DFT results

Crystal; Space group; System; Functional; Remark; Result; experimental value
Zr4CrC2N3; I4mm; -; GGA-PBEsol; not the ground state; "density 6.961 g cm⁻³; mean nearest-neighbour distance 2.187 Å; lattice parameter a 3.194 Å; c 22.59 Å; mean bond length between the Zr site and its 6 nearest neighbours 2.267 Å"; -
HgN6; P21/c, No. 14; -; rev-vdW-DF2; -; "density 4.102 g cm⁻³; mean nearest-neighbour distance 1.310 Å; lattice parameter a 3.830 Å; unit-cell parameter b 16.46 Å; c 7.936 Å; interaxial angle β in the conventional cell 112.9 deg"; -
SrCuNiP2; F222, No. 22; F222-ordered; r²SCAN; -; "density 5.697 g cm⁻³; mean nearest-neighbour distance 2.481 Å; lattice parameter a 5.731 Å; unit-cell parameter b 9.658 Å; c 17.18 Å"; -
RhMgIn3; Pm-3m, No. 221; -; r²SCAN; -; "density 5.855 g cm⁻³; mean nearest-neighbour distance 2.769 Å; lattice parameter a 5.114 Å; mean bond length between the Rh site and its 6 nearest neighbours 2.557 Å"; -
Ti2NbGa2; P4/mbm, No. 127; -; r²SCAN; -; "density 6.667 g cm⁻³; mean nearest-neighbour distance 2.575 Å; lattice parameter a 7.004 Å; c 3.332 Å; mean bond length between the Ti site and its 6 nearest neighbours 2.668 Å"; -
Ga2Al3B3As8; P-6m2, No. 187; -; r2SCAN+D3(BJ); -; "density 4.056 g cm⁻³; mean nearest-neighbour distance 2.246 Å; lattice parameter a 3.683 Å; mean bond length between the As site and its 3 nearest neighbours 2.246 Å"; -
UPt2In; Fm-3m, No. 225; -; GGA-PBEsol; not the ground state; "density 16.12 g cm⁻³; mean nearest-neighbour distance 2.919 Å; lattice parameter a 6.740 Å; mean bond length between the Pt site and its 8 nearest neighbours 2.919 Å"; -
LaSb (lanthanum monoantimonide); P63/mmc, No. 194; -; r²SCAN; -; "density 4.987 g cm⁻³; mean nearest-neighbour distance 3.207 Å; lattice parameter a 5.554 Å; c 6.498 Å; minimum La–neighbor distance d_min 3.207 Å"; -
HfTiV2Ge2; Cmcm; -; r²SCAN; -; "density 8.322 g cm⁻³; mean nearest-neighbour distance 2.615 Å; lattice parameter a 5.164 Å; unit-cell parameter b 14.17 Å; c 5.165 Å"; -
ZrSi3S8; P2/m; -; r2SCAN+D3(BJ); -; "density 3.101 g cm⁻³; mean nearest-neighbour distance 2.345 Å"; -
TiMnCo6; P4/mmm, No. 123; -; r²SCAN; doubtful; "density 8.090 g cm⁻³; mean nearest-neighbour distance 2.544 Å; lattice parameter a 3.598 Å; c 7.235 Å; mean bond length between the Co site and its 12 nearest neighbours 2.549 Å"; -
Sr2TiSnO6; Pmm2, No. 25; -; HSE; -; "density 5.745 g cm⁻³; mean nearest-neighbour distance 2.088 Å; lattice parameter a 3.981 Å; unit-cell parameter b 7.919 Å; c 4.014 Å; mean bond length between the Sr site and its 12 nearest neighbours 2.819 Å"; -
Y2MnS4; Cmc21, No. 36; alternating spin-up and spin-down (001) planes; GGA-PBEsol; -; "density 4.181 g cm⁻³; mean nearest-neighbour distance 2.568 Å"; Y2MnS4 (Y2MnS4 type, Cmc21): density 3.94 g/cm³
La3FeGaS7; P63, No. 173; alternating spin-up and spin-down (0001) planes; GGA-PBEsol; -; "density 4.925 g cm⁻³; mean nearest-neighbour distance 2.472 Å"; -
Heusler VCo2Sn; -; -; GGA-PBEsol; -; "density 9.127 g cm⁻³; mean nearest-neighbour distance 2.571 Å; lattice parameter a 5.937 Å; mean bond length between the Sn site and its 8 nearest neighbours 2.571 Å"; a = 5.98 Å (diffraction)
RbCuCoTe2; I-4m2, No. 119; -; r²SCAN; -; "density 5.527 g cm⁻³; mean nearest-neighbour distance 2.867 Å; lattice parameter a 4.272 Å; c 15.25 Å; mean bond length between the Co site and its 8 nearest neighbours 2.831 Å"; -
ScICl; P1; Cm order; rev-vdW-DF2; -; "density 4.058 g cm⁻³; mean nearest-neighbour distance 2.689 Å"; -
HfTi2Se6; C2/m, No. 12; -; r2SCAN+rVV10; -; "density 5.949 g cm⁻³; mean nearest-neighbour distance 2.565 Å; lattice parameter a 13.77 Å; unit-cell parameter b 3.628 Å; c 8.750 Å; interaxial angle β in the conventional cell 107.2 deg"; -
HgN4H8Cl2; C2/m; -; HSE; -; "density 3.405 g cm⁻³; mean nearest-neighbour distance 1.297 Å; lattice parameter a 9.424 Å; unit-cell parameter b 8.242 Å; c 4.403 Å; interaxial angle β in the conventional cell 106.8 deg"; -
Sc3Fe2Co6Ni; R-3m, No. 166; -; r²SCAN; -; "density 6.781 g cm⁻³; mean nearest-neighbour distance 2.495 Å; lattice parameter a 4.861 Å; c 23.66 Å; average Sc-site bond length (first coordination sphere) 2.967 Å"; -
ScPtCuSn; F-43m, No. 216; -; r²SCAN; -; "density 10.30 g cm⁻³; mean nearest-neighbour distance 2.807 Å; lattice parameter a 6.483 Å; mean bond length between the Pt site and its 8 nearest neighbours 2.807 Å"; -
Ni5PbSi; P4/mmm, No. 123; -; r²SCAN; -; "density 9.779 g cm⁻³; mean nearest-neighbour distance 2.380 Å; lattice parameter a 3.746 Å; c 6.399 Å; mean bond length between the Pb site and its 12 nearest neighbours 2.667 Å"; -
MoTlCl6; Fm-3m; -; r²SCAN; -; "density 2.571 g cm⁻³; mean nearest-neighbour distance 2.437 Å; lattice parameter a 10.98 Å; average Cl-site bond length (first coordination sphere) 2.334 Å"; -
TiRu2Ni; I-4m2; -; r²SCAN; -; "density 9.682 g cm⁻³; mean nearest-neighbour distance 2.654 Å; lattice parameter a 3.759 Å; c 7.496 Å; mean bond length between the Ru site and its 12 nearest neighbours 2.655 Å"; -
MgLu2SiO6; R-3; -; r²SCAN; -; "density 8.206 g cm⁻³; mean nearest-neighbour distance 1.891 Å; lattice parameter a 5.284 Å; c 12.51 Å; mean bond length between the Lu site and its 3 nearest neighbours 2.196 Å"; -
C28H10F8Te4; P21/c, No. 14; -; HSE06+D3; -; "density 2.606 g cm⁻³; mean nearest-neighbour distance 1.304 Å; lattice parameter a 6.439 Å; unit-cell parameter b 5.294 Å; c 37.84 Å; interaxial angle β in the conventional cell 94.67 deg"; -
ZnTe (zinc telluride); R3m, No. 160; -; HSE; -; "density 5.520 g cm⁻³; mean nearest-neighbour distance 2.660 Å; lattice parameter a 4.340 Å; c 32.04 Å; mean bond length between the Te site and its 4 nearest neighbours 2.662 Å"; ZnTe (sphalerite, F-43m): density 5.68 g/cm³
Co4P4Se3S; R3; -; HSE; -; "density 6.217 g cm⁻³; mean nearest-neighbour distance 2.237 Å; lattice parameter a 7.792 Å; c 9.579 Å; mean bond length between the Co site and its 6 nearest neighbours 2.302 Å"; -
PbGe3Te4; Pm; -; HSE; -; "density 6.569 g cm⁻³; mean nearest-neighbour distance 2.854 Å"; -
Ag4SiCSe6; Pm; -; r²SCAN; -; "density 5.516 g cm⁻³; mean nearest-neighbour distance 2.216 Å; lattice parameter a 3.901 Å; unit-cell parameter b 12.41 Å; c 5.887 Å; interaxial angle β in the conventional cell 92.97 deg"; -
MgSn2As2; Cmc21, No. 36; -; GGA-PBEsol; -; "density 5.648 g cm⁻³; mean nearest-neighbour distance 2.768 Å; lattice parameter a 4.387 Å; unit-cell parameter b 16.23 Å; c 6.798 Å; average As-site bond length (first coordination sphere) 2.917 Å"; -
ordered SnS0.25Se0.5Te0.25; P4mm, No. 99; -; GGA-PBEsol; -; "density 6.039 g cm⁻³; mean nearest-neighbour distance 2.848 Å; lattice parameter a 4.245 Å; c 12.09 Å; average Sn-site bond length (first coordination sphere) 2.994 Å"; -